Simulation summary

With LDA, we obtain for Zr$_{10}$SiAsSb$_{6}$ in P$\bar{3}$1m (+2% uniaxial strain parallel to [0001]) a cell length a of 8.476 Å, a c lattice constant of 5.890 Å, a calculated density of 7.911 g/cm^3, a mean NN distance of 2.805 Å, a minimum distance from Zr to its nearest neighbors of 2.653 Å and a distance from zirconium to the furthest atom in its first coordination sphere of 3.171 Å. With PBEsol, we obtain for SrAg2ZrSn2 in R3m (-0.8% biaxial strain in the (0001) plane) a cell length a of 4.595 Å, a c lattice constant of 24.30 Å, a calculated density of 7.086 g/cm^3, a mean NN distance of 2.796 Å, a minimum distance from Sr to its nearest neighbors of 2.977 Å and a distance from strontium to the furthest atom in its first coordination sphere of 3.505 Å. Calculations on Fe$_{3}$Co$_{2}$Ni$_{7}$ in Pmm2 with PBEsol yield a cell length a of 3.479 Å, a lattice constant b of 3.491 Å, a c lattice constant of 10.46 Å, a calculated density of 9.106 g/cm^3, a mean NN distance of 2.452 Å and a minimum distance from Fe to its nearest neighbors of 2.437 Å. Calculations on SnCd$_{2}$Se$_{3}$ in I4/mmm with PBE yield a cell length a of 4.149 Å, a c lattice constant of 17.44 Å, a calculated density of 6.421 g/cm^3, a mean NN distance of 2.862 Å, a minimum distance from Se to its nearest neighbors of 2.827 Å and a distance from selenium to the furthest atom in its first coordination sphere of 2.961 Å. Calculations on In$_{4}$PAsSb$_{2}$ in R3m (-1% equibiaxial strain in (0001)) with PBEsol yield a cell length a of 4.376 Å, a c lattice constant of 43.73 Å, a calculated density of 5.556 g/cm^3, a mean NN distance of 2.644 Å, a minimum distance from In to its nearest neighbors of 2.545 Å and a distance from indium to the furthest atom in its first coordination sphere of 2.821 Å. Calculations on GaAl2As3 in P3m1 (+1% biaxial strain in the (0001) plane) with r2SCAN yield a cell length a of 4.054 Å, a c lattice constant of 9.780 Å, a calculated density of 4.157 g/cm^3, a mean NN distance of 2.460 Å, a minimum distance from As to its nearest neighbors of 2.458 Å and a distance from arsenic to the furthest atom in its first coordination sphere of 2.476 Å. With r2SCAN, we obtain for Ba$_{3}$SrNb$_{2}$O$_{9}$ in P6$_{3}$/mmc (-2.25% equibiaxial strain in (0001)) a cell length a of 5.886 Å, a c lattice constant of 16.21 Å, a calculated density of 5.662 g/cm^3, a mean NN distance of 2.149 Å, a minimum distance from Sr to its nearest neighbors of 2.427 Å and a distance from strontium to the furthest atom in its first coordination sphere of 2.427 Å. In the lab, unstrained Ba3SrNb2O9 (P63/mmc) shows a = 6.064, c = 15.38 Å (diffraction). With PBE, we obtain for Sr$_{2}$ZrRuO$_{6}$ in C2/m (+3% uniaxial strain parallel to [100]) a cell length a of 10.19 Å, a lattice constant b of 5.678 Å, a c lattice constant of 5.790 Å, a calculated density of 5.735 g/cm^3, a mean NN distance of 2.128 Å and a minimum distance from O to its nearest neighbors of 2.001 Å. Calculations on molybdenum mononitride (MoN) in P6$_{3}$/mmc with LDA yield a cell length a of 2.818 Å, a c lattice constant of 11.23 Å, a calculated density of 9.459 g/cm^3, a mean NN distance of 2.134 Å, a minimum distance from Mo to its nearest neighbors of 2.119 Å and a distance from molybdenum to the furthest atom in its first coordination sphere of 2.179 Å. Experiment gives MoN (phase not stated) a density of 9180 kg/m³. Calculations on WMoAl$_{10}$ in P312 with r2SCAN yield a cell length a of 4.866 Å, a c lattice constant of 8.829 Å, a calculated density of 5.041 g/cm^3, a mean NN distance of 2.735 Å, a minimum distance from W to its nearest neighbors of 2.734 Å and a distance from tungsten to the furthest atom in its first coordination sphere of 2.809 Å. With r2SCAN, we obtain for WMoN$_{2}$ in Pmm2 (+1.5% uniaxial strain parallel to [100]) a cell length a of 2.903 Å, a lattice constant b of 2.858 Å, a c lattice constant of 4.955 Å, a calculated density of 12.43 g/cm^3, a mean NN distance of 2.173 Å and a minimum distance from W to its nearest neighbors of 2.151 Å. With PBE, we obtain for YMnBi$_{2}$ in I4/mmm a cell length a of 4.439 Å, a c lattice constant of 21.19 Å, a calculated density of 8.939 g/cm^3, a mean NN distance of 3.040 Å, a minimum distance from Mn to its nearest neighbors of 2.884 Å and a distance from manganese to the furthest atom in its first coordination sphere of 3.494 Å. Calculations on manganese distannide (MnSn$_{2}$) in I4/mcm with PBE yield a cell length a of 6.644 Å, a c lattice constant of 5.413 Å, a calculated density of 8.126 g/cm^3 and a mean NN distance of 2.786 Å. In experiments on it, a = 6.66 Å (tI12). With LDA, we obtain for Ga2AlP3 in Cm (Cm order with 39% unlike pairs) a cell length a of 12.68 Å, a lattice constant b of 3.823 Å, a c lattice constant of 10.81 Å, a calculated density of 3.637 g/cm^3, a mean NN distance of 2.338 Å and a conventional unit cell angle β of 115.2 degrees. With PBE, we obtain for InAlN2 in R3m (+1.6% uniaxial strain along [0001]) a cell length a of 3.321 Å, a c lattice constant of 33.66 Å, a calculated density of 5.263 g/cm^3, a mean NN distance of 1.997 Å, a minimum distance from Al to its nearest neighbors of 1.884 Å and a distance from aluminum to the furthest atom in its first coordination sphere of 2.011 Å. Calculations on chalcopyrite CuGaSe2 in I-42d (+0.5% uniaxial strain along [001]) with PBEsol yield a cell length a of 5.559 Å, a c lattice constant of 11.13 Å, a calculated density of 5.623 g/cm^3, a mean NN distance of 2.395 Å, a minimum distance from Ga to its nearest neighbors of 2.435 Å and a distance from gallium to the furthest atom in its first coordination sphere of 2.435 Å. Experiment gives unstrained CuGaSe2 (chalcopyrite, I-42d) a = 5.614, c = 11.022 Å (X-ray diffraction) and a density of 5.57 g/cm³ (298 K). With PBE, we obtain for Zr$_{11}$VO$_{24}$ in Pmm2 (+3% equibiaxial strain in (001)) a cell length a of 7.480 Å, a lattice constant b of 11.07 Å, a c lattice constant of 5.187 Å, a calculated density of 5.562 g/cm^3, a mean NN distance of 2.064 Å and a minimum distance from O to its nearest neighbors of 1.841 Å. Calculations on diboron trioxide (B$_{2}$O$_{3}$) in R$\bar{3}$c (+3% equibiaxial strain in (0001)) with r2SCAN+rVV10 yield a cell length a of 4.490 Å, a calculated density of 2.255 g/cm^3, a mean NN distance of 1.378 Å, a minimum distance from B to its nearest neighbors of 1.378 Å, a distance from boron to the furthest atom in its first coordination sphere of 1.378 Å and an ε$_{zz}$ (z normal to the (0001) plane) of 0.689 %. Experimentally, unstrained B2O3 (amorphous, glass) has a density of 1.83 g/cm³ (water-free reference density). With PBEsol, we obtain for Ru$_{3}$Ni in Pmmm (-1% equibiaxial strain in (001)) a cell length a of 2.615 Å, a lattice constant b of 3.669 Å, a c lattice constant of 5.219 Å, a calculated density of 12.01 g/cm^3, a mean NN distance of 2.562 Å and a minimum distance from Ni to its nearest neighbors of 2.583 Å. Calculations on tetragonal BaNi2As2 in I4/mmm (-1.2% uniaxial strain along [110]) with PBEsol yield a cell length a of 4.047 Å, a c lattice constant of 11.77 Å, a calculated density of 6.972 g/cm^3, a mean NN distance of 2.535 Å, a minimum distance from Ni to its nearest neighbors of 2.330 Å and a distance from nickel to the furthest atom in its first coordination sphere of 2.330 Å. Measurements on unstrained BaNi2As2 (I4/mmm) find a = 4.144, c = 11.633 Å (powder XRD). With PBEsol, we obtain for CoFe in Amm2 (-1.2% equibiaxial strain in (100)) a cell length a of 3.994 Å, a lattice constant b of 2.752 Å, a c lattice constant of 11.70 Å, a calculated density of 8.890 g/cm^3, a mean NN distance of 2.376 Å and a minimum distance from Co to its nearest neighbors of 2.370 Å. When unstrained CoFe (wairauite, Pm-3m) is measured, the density is 8.23 g/cm³ (calculated from X-ray cell). Calculations on RuCoNi$_{2}$Si$_{8}$ in P2/m (-1% equibiaxial strain in (001)) with LDA yield a cell length a of 6.571 Å, a lattice constant b of 3.735 Å, a c lattice constant of 6.683 Å, a calculated density of 5.406 g/cm^3, a mean NN distance of 2.292 Å and a minimum distance from Si to its nearest neighbors of 2.259 Å. With PBE, we obtain for RuCo$_{2}$Cu in Cm (+1.5% equibiaxial strain in (100)) a cell length a of 8.530 Å, a lattice constant b of 2.587 Å, a c lattice constant of 4.535 Å, a calculated density of 9.552 g/cm^3 and a mean NN distance of 2.521 Å. Calculations on Ga3AlAs4 in R3m (+4.5% uniaxial strain along [1-100]) with PBEsol yield a cell length a of 4.133 Å, a c lattice constant of 38.94 Å, a calculated density of 4.773 g/cm^3, a mean NN distance of 2.457 Å, a minimum distance from As to its nearest neighbors of 2.452 Å and a distance from arsenic to the furthest atom in its first coordination sphere of 2.509 Å.